Q: What does PBE+D3(BJ) give for a neutral Al vacancy (site 2 of 4) in InAl4Sb5 (space group Cm) (30-atom cell, from the pure elements) (remark: doubtful: it includes the strain energy of another functional's geometry)?
A: The formation energy is 2.51 eV.

Task: estimate the PBEsol result for the (001) surface plane of TaW2 (space group Fmmm, No. 69) (6.7 Å slab).
Answer: vacuum work function 4.94 eV

Task: estimate the PBEsol result for γ-magnesium orthosilicate.
Answer: V/N 9.4 Å³ per atom
As measured, Mg2SiO4 (Fd-3m) has a volume of 9.36 Å³/atom (diffraction).

Task: estimate the PBEsol result for the (110) surface plane of TiVSi4 (space group F222, No. 22) (8.1 Å slab).
Answer: vacuum work function 4.20 eV